Computed values

Compound, Symmetry, Case, Theory, Calculated band gap E_g [eV], lab value
wurtzite AlSb, P63mc, +0.75% biaxial strain in the (0001) plane, DFT (LDA), 0.8, unstrained AlSb (F-43m): band gap 1.63 eV (300 K)
orthorhombic ordered In0.5Al0.5P0.5Sb0.5, "Pmm2, No. 25", "+1.5% biaxial strain in the (010) plane, other dimensions held", GW (G0W0@PBE), 0.7, -
rhombohedral Hf2ZrS6, "R-3, No. 148", +2.25% biaxial strain in the (0001) plane, DFT-r2SCAN, 1.2, -
monoclinic K3GaS3, "P2_1/c, No. 14", -, DFT-PBE, 2.7, -
tetragonal ordered CsCl0.8I0.2, "P4/mmm, No. 123", -, GW (G0W0@PBE), 6.3, -
InN (indium nitride), -, -, DFT-HSE06, 0.7, band gap 0.7 eV (photoluminescence)
cubic ReTe2 (rhenium ditelluride), "Pa-3, No. 205", -, HSEsol, 0.0, -
tetragonal ZrSiTe (zirconium silicon telluride), "P4/nmm, No. 129", -, DFT-HSE06, 0.0, -
orthorhombic ordered Mg0.25Cd0.5Hg0.25Se, "Pmm2, No. 25", -, HSE06@PBE, 1.2, -
rhombohedral ordered Al0.5Ga1.5O3, "R3, No. 146", -0.8% biaxial strain in the (10-10) plane, HSE06@PBE, 5.2, "Al0.5Ga1.5O3 (alloy, monoclinic beta, C2/m): band gap 5.15 eV (film, XPS energy loss onset)"
monoclinic Hf3CN2, "P2/m, No. 10", -, DFT-r2SCAN, 0.0, -
trigonal Sn3N4 (tin nitride), "P31c, No. 159", -, DFT-r2SCAN, 0.7, "Sn3N4 (γ, spinel, Fd-3m): band gap 1.55 eV"
Ge5Si3, P3m1, -1% uniaxial strain along [11-20], DFT-PBE, 0.2, -
trigonal ordered In0.5Ga0.5N, "P3m1, No. 156", "+1.5% biaxial strain in the (0001) plane, other dimensions held", GW (G0W0@PBE), 1.0, "In0.5Ga0.5N (alloy, wurtzite, P63mc): band gap 1.75 eV (film, 295 K, optical absorption)"
tetragonal Li12CrMoN8, "P-4m2, No. 115", -, DFT-r2SCAN, 2.1, -
rhombohedral ordered Ga0.5Al0.5P0.5Sb0.5, "R3m, No. 160", -1.5% biaxial strain in the (0001) plane, DFT-PBEsol, 0.0, -